Computed values

Experimentally, unstrained TiO2 (rutile, P42/mnm) has a smallest direct gap of 3.2 eV. According to HSE03, rutile TiO2 (P42/mnm) (+2.4% biaxial strain in the (001) plane) has a calculated direct gap E_g,dir of 3.066 eV.
Measurements on Sr2SnO4 (Cmce) find an optical gap of 4.6 eV (roughly, at an unstated temperature, by optical absorption). According to HSE06@PBE, Ruddlesden-Popper Sr2SnO4 (I4/mmm) has a calculated direct gap E_g,dir of 4.901 eV.
According to HSE06@PBE, AsTaBr8 (P2/m, No. 10) has a calculated direct gap E_g,dir of 1.340 eV.
According to HSE06@PBE, GaAl2As2P (Cm) has a calculated direct gap E_g,dir of 2.292 eV.
At the HSE06+D3(BJ) level, MgCdHF3 (Cmcm, No. 63) ((001) in-plane biaxial strain of +1.5%) shows a calculated direct gap E_g,dir of 6.256 eV.
At the AM05 level, NaLiTa2O6 (sodium lithium tantalum oxide) (R3, No. 146) ((10-10) biaxial strain, ε_∥ = -3%, ε_⊥ = 0) shows a calculated direct gap E_g,dir of 3.351 eV.
According to vdW-DF2, Hg2SO4 (P2/c, No. 13) has a calculated direct gap E_g,dir of 2.104 eV.
Experimentally, Si (Fd-3m) has a smallest direct gap of 3.37 eV (0 K, at Gamma point). At the DFT (r2SCAN) level, diamond cubic Si (Fd-3m) shows a calculated direct gap E_g,dir of 2.757 eV.